Formula; Space group; System; Functional; Remark; Result; observed
Pb₂Si₄As₃P₃; -; sheet; r²SCAN; doubtful; ionization potential 5.5 eV; -
Be4La2YScO10; P1; -1% uniaxial strain along [001]; GGA-PBEsol; -; theoretical smallest direct gap 4.268 eV; -
CoCuAl2; P4/mmm; +1.5% uniaxial strain along [100], other dimensions held; SevenNet-0 (machine-learned potential); -; "energy relative to the unstrained cell 1.438 meV/atom; uniaxial stress, positive in tension 2.370 GPa"; -
Sc3CoC4; Immm; -; GGA-PBEsol; -; "density 4.649 g/cm³; mean distance to the nearest neighbour 1.860 Å; lattice constant a 3.400 Å; lattice constant b 4.293 Å; lattice constant c 11.84 Å; mean distance from the Co site to its 4 nearest neighbours 2.033 Å"; a = 3.395, b = 4.375, c = 11.997 Å (high-temperature orthorhombic, single crystal, 300 K, single-crystal X-ray diffraction, on the paper's own axes)